Compound; Space group; System; Method; Remark; Debye temperature from elastic constants [K]; measured
orthorhombic Hf3WCo2Ge3; No. 38; -; PBEsol; -; 366.4; -
In3AlP3Sb; Pm; -; PET-OMAD-S (machine-learned potential); -; 268.3; -
orthorhombic NbNiMo4; No. 65; on the lattice of NbWMo4; PBEsol; -; 343.0; -
monoclinic Sr2Pt6Si; No. 12; -; PBEsol; -; 253.1; -
AgIrPt4Al8; P2/m; -; PBEsol; -; 354.4; -
hexagonal ZrAuSn; No. 186; -; PET-OMAD-S (machine-learned potential); -; 249.5; -
rhombohedral Ga2PAs; No. 166; -; r2SCAN; -; 387.6; -
monoclinic barium ruthenate (BaRuO3); No. 11; -; r2SCAN; -; 410.6; -
monoclinic MgGa2Se2S2; No. 5; on the lattice of MgAl2Se2S2; PBEsol; -; 258.4; -
Mg2Hg2S3Se; Cmm2; on the lattice of Mg2Cd2S3Se; PBEsol; -; 196.2; -
TiNi2Zn; P4/mmm; -; rVV10; -; 357.5; -
TaW3Cu2; Cmmm; -; PBEsol; -; 308.2; -
triclinic LiGaCl3Br; No. 1; -; PBEsol; -; 113.3; -
Ag2Ge4O9; Pca21; -; PBEsol; -; 328.5; -
orthorhombic Mg2CoCuN2; No. 47; -; PET-OMat-S (machine-learned potential); -; 480.1; -
hexagonal Sr2Ni4Mg3Zn3; No. 191; -; PET-OMat-S (machine-learned potential); -; 311.9; -
trigonal Ca3SeTe2; No. 164; on the lattice of Ca3STe2; r2SCAN; -; 290.7; -
tetragonal HfTiN; No. 129; on the lattice of HfCrN; PBEsol; doubtful; 501.7; -
trigonal GaAl2As3; No. 156; -; r2SCAN; -; 379.3; -
orthorhombic SnGe3Si6; No. 44; -; PBEsol; -; 423.4; -
Y2O; P-3m1; -; r2SCAN; -; 330.8; -
rhombohedral Sc2SbSe; No. 166; -; PBEsol; -; 342.4; -
monoclinic Ti3V2N4; No. 12; at 4 GPa; PBEsol; -; 843.3; -
ZrPd2In; P4/mmm; -; PBEsol; -; 238.7; ZrPd2In (Heusler, Fm-3m): Debye temperature 236 K (ceramic, calorimetric, specific heat)
Ti2HfMoC4; C2/m; on the lattice of Ti2VMoC4; PBEsol; -; 812.1; -
trigonal Li2ThBi2; No. 164; -; r2SCAN; -; 192.7; -
orthorhombic Sr4Hg3Ga; No. 25; -; HSE06; -; 142.7; -
K2Li2HfS4; C2/m; -; HSE06; -; 317.1; -
Mn2MoN; R-3m; -; PET-OMat-S (machine-learned potential); not the ground state; 317.1; -
tetragonal AgPbSeF; No. 129; -; vdW-DF3-opt1; -; 207.3; -
monoclinic gold monosulfide (AuS); No. 14; -; vdW-DF3-opt2; -; 174.1; -
monoclinic HfTi2Si3; No. 15; -; PET-OMat-S (machine-learned potential); -; 491.7; -